Simulation summary

According to r2SCAN+U, NaFe2O4 (space group P-1) has a largest atomic moment of 3.99 μB, a magnetisation of 0.00 T and a lead of parallel spins over the best other order of -65.4 meV per magnetic atom.
According to DFT-PBE, Li2BN2 (space group I4/mmm, No. 139) has a largest atomic moment of 0.23 μB, a magnetisation of 0.19 T, a size of the spin polarisation at Fermi level of 93 % and a lead of parallel spins over the best other order of 0.0 meV per magnetic atom.
At the DFT-r2SCAN level, ErSF (space group P4/nmm) shows a mean surface energy of the equilibrium shape of 0.72 J/m², a share of the equilibrium shape on its main form of face of 52 %, a flatness of the equilibrium shape of 1.46, an elongation of the equilibrium shape of 1, a sphericity of the equilibrium shape of 0.89 and a formation energy of a 5 nm particle of -3.268 eV per atom.
At the vdW-DF-cx level, alpha-zirconium nitride chloride shows a density of 3.88 g/cm³ and an energy above competing phases of 64 meV/atom.
According to VASP (PBEsol, Makov-Payne), threefold-coordinated oxygen vacancy adjacent to Nb and Sr in HfO2 at Δμ(O) = −1 eV has a depth of the first electron of 1.54 eV, an optical depth of the first electron of 2.44 eV, a correlation energy U of 0.478 eV and a binding energy of 1.98 eV.
According to G0W0 with spin-orbit coupling, orthorhombic sodium tantalum oxide (space group Pnma, No. 62) has a calculated band gap of 4.50 eV. In experiments on it, the band gap is 4.0 eV (perovskite, powder, solid-state synthesis at 850 °C).
According to r2SCAN+rVV10, dihafnium sulfide (space group P63/mmc, No. 194) has a volume of 19.2 Å³/atom.
At the r2SCAN+rVV10 level, TlCu3O2 (space group R-3m, No. 166) shows a density of 7.21 g/cm³, an energy above competing phases of 61 meV/atom and a cohesive energy of 3.92 eV/atom.
At the DFT code (PBEsol) level, Al2O3: α-Al2O3 with 1 O and 4 H added, in charge state +2, structure 4dca7e shows an energy from the start of -2.28 eV.
At the DFT-r2SCAN level, the (11-20) surface of KIr3B2 (space group P6/mmm, No. 191) shows a surface energy of 1.70 J/m2.
According to VASP (PBEsol with hybrid band edges), aluminum-doped germanium grown at 800 °C with a dopant concentration of 10^19 cm⁻³ (remark: an upper limit) has a log10 of the compensating charge per cm³ of 12.
According to DFT-r2SCAN, TbNi4In (space group F-43m, No. 216) has a density of 9.91 g/cm³, an energy above competing phases of -24 meV/atom and a states at Fermi level of 0.68 per eV per atom.
At the r2SCAN+U level, Ag6Cr2O9 (space group Fm-3m, No. 225) shows an energy of formation of -0.91 eV/atom.
At the DFT-r2SCAN level, YOCl (space group R-3m) shows a volume of 19.9 Å³/atom. In experiments on YOCl (P4/nmm), the volume is 16.75 Å³/atom (diffraction).
According to rev-vdW-DF2, Li2PbZn3Cl12 (space group P2/m, No. 10) has a net moment of 0.00 μB/atom.
According to r2SCAN+rVV10, RbRh2As2 (space group I4/mmm) has an energy of formation of -0.69 eV/atom.